DFT results

compound & space group & case & experiment & method & result \\
\hline
Be$_{2}$KBO$_{3}$F$_{2}$ & #155 & uniaxial [11$\bar{2}$0] strain of -0.8% & unstrained Be2KBO3F2 (R32): optical gap 9.7 eV (7 K, lowest) & GGA-PBEsol & calculated smallest direct gap 6.150 eV \\
AlGaInSb$_{3}$ & #156 & - & - & PET-MAD-S 1.6 (machine-learned potential) & lowest optical phonon at the zone centre (negative if imaginary) 25.87 cm⁻¹ \\
ZrTiSiGe & Pmmm & +3% uniaxial strain along [001] & - & r²SCAN & volume 17.4 Å³ per atom \\
KCl & - & using the RbCl cell parameters & unstrained KCl (NaCl structure, Fm-3m): electronic permittivity 2.13 (square of refractive index); unstrained KCl (sylvite): refractive index 1.49 (infrared window) & DFT-LDA & mean electronic relative permittivity 2.359; long-wavelength refractive index (mean over directions) 1.536; birefringence (extraordinary less ordinary index) 0.000 \\